{"compound": "InAl2NAsP", "space_group": "Pm", "system": "1 + 1 superlattice", "method": "r2SCAN", "density [g cm⁻³]": 4.127, "mean nearest-neighbour distance [Å]": 2.182, "cell parameter a [Å]": 6.597, "b-axis length [Å]": 3.805, "lattice constant c [Å]": 9.254, "∠(a, c) of the conventional cell [degrees]": 90.02}
{"compound": "Pb2SeS", "space_group": "P4/mmm", "system": "m/n superlattice, m = 1, n = 1", "method": "PBEsol", "bulk modulus B [GPa]": 57}
{"compound": "quaternary Heusler MnFeCoGa", "space_group": "F-43m", "system": "m/n superlattice, m = 1, n = 1", "method": "optB88-vdW", "density of states within about 0.4 eV of the Fermi energy [states/eV per atom]": 0.896, "spin polarisation of the electronic states near the Fermi level [%]": 70.71, "maximum local spin moment [μ_B]": 2.477}
{"compound": "AuAlSn", "space_group": "Pmmn", "system": "m/n superlattice, m = 2, n = 2", "method": "HSE06", "remark": "doubtful: it includes the strain energy of another functional's geometry", "E_f [eV/atom]": -0.2}
{"compound": "YLuTa2S8", "space_group": "P2/m", "system": "m/n superlattice, m = 1, n = 1", "method": "r2SCAN+D3(BJ)", "m_e* [m_0]": 0.40}
{"compound": "Sr3Ca3Sn2O", "space_group": "P3m1", "system": "1 + 1 superlattice", "method": "MACE-MPA-0 (machine-learned potential)", "Voigt–Reuss–Hill shear modulus [GPa]": 20.27, "Hill Young's modulus E_H [GPa]": 50.17, "highest Gamma-point phonon wavenumber of the calculated cell [cm⁻¹]": 246.6, "Poisson's ratio ν_H in the Hill approximation": 0.237, "longitudinal acoustic velocity (polycrystalline average) [km/s]": 3.839, "polycrystalline transverse sound velocity [km/s]": 2.252}
{"compound": "HfTaTe2Se2", "space_group": "Cm", "method": "r2SCAN+rVV10", "E_f [eV/atom]": -0.9}
{"compound": "AlB2-type CrB2", "method": "PBEsol", "density of states within about 0.4 eV of the Fermi energy [states/eV per atom]": 0.768, "spin polarisation of the electronic states near the Fermi level [%]": 41.84, "maximum local spin moment [μ_B]": 0.557, "MCA energy (positive for easy-axis anisotropy) [meV per atom]": 0.019, "K_u [MJ/m³]": 0.415, "m_L (most magnetic element) [μ_B]": -0.015, "lab value": "ordered moment = 0.5 μB (hexagonal C32 (AlB2-type), single crystal, for Cr, neutron scattering)"}
{"compound": "galena (PbS)", "space_group": "Fm-3m", "method": "WC", "longitudinal acoustic velocity (polycrystalline average) [km/s]": 3.752, "polycrystalline transverse sound velocity [km/s]": 2.088, "Debye temperature from elastic constants [K]": 233.4, "lab value": "longitudinal speed of sound = 3.65 km/s (from the elastic moduli and density), transverse speed of sound = 1900 m/s (300 K, ultrasonic pulse-echo), Debye temperature = 225 K (cubic NaCl, calorimetric, three-dimensional Debye fit, 50 K to room temperature)"}
{"compound": "Cu6InSn", "space_group": "P4/nmm", "system": "2 + 2 superlattice", "method": "r2SCAN", "E_f [eV/atom]": 0.0}
{"compound": "ZnGeP2", "space_group": "R3m", "method": "r2SCAN", "density of states within about 0.4 eV of the Fermi energy [states/eV per atom]": 0.108}
{"compound": "W4Cr", "space_group": "R-3m", "method": "MACE-MPA-0 (machine-learned potential)", "E_f [eV/atom]": 0.1}
{"compound": "TaAs", "space_group": "Pnma", "method": "HSE06", "volume [Å^3/atom]": 18}
{"compound": "CoNiPt2", "space_group": "Pmmm", "system": "m/n superlattice, m = 2, n = 2", "method": "PBEsol", "E_f [eV/atom]": -0.1}
{"compound": "LaCuHg2", "space_group": "Cmcm", "method": "PBEsol", "E_f [eV/atom]": -0.3}
{"compound": "ZrTiS4", "space_group": "C2/m", "method": "HSE06+D3(BJ)", "computed energy band gap [eV]": 0.8}
{"compound": "SiP", "system": "nanosheet", "method": "LDA", "E_f [eV/atom]": -0.1}
{"compound": "NiPdB", "space_group": "P4/mbm", "system": "m/n superlattice, m = 1, n = 1", "method": "r2SCAN+rVV10", "E_f [eV/atom]": -0.1}
{"compound": "BaMg2AuCd", "space_group": "I4mm", "method": "r2SCAN", "E_f [eV/atom]": -0.4}
{"compound": "BaEuZn4Si3Ge", "space_group": "Amm2", "system": "m/n superlattice, m = 1, n = 1", "method": "MACE-MPA-0 (machine-learned potential)", "E_f [eV/atom]": -0.3}
{"compound": "Cu2InAlS2Se2", "space_group": "P1", "method": "SCAN", "remark": "doubtful: it includes the strain energy of another functional's geometry", "E_f [eV/atom]": -0.7}
{"compound": "Ca2LiCdGa6", "space_group": "P-4m2", "system": "m/n superlattice, m = 2, n = 2", "method": "HISS", "computed energy band gap [eV]": 0.0}
{"compound": "Ta3Au", "space_group": "P4/mmm", "method": "BEEF-vdW", "volume [Å^3/atom]": 18, "lab value": "Ta3Au (Pm-3n): volume = 17.78 Å³/atom (diffraction)"}
{"compound": "SmCoGe", "space_group": "P4/nmm", "method": "PBEsol", "density of states within about 0.4 eV of the Fermi energy [states/eV per atom]": 3.033, "spin polarisation of the electronic states near the Fermi level [%]": 76.48, "maximum local spin moment [μ_B]": 5.494}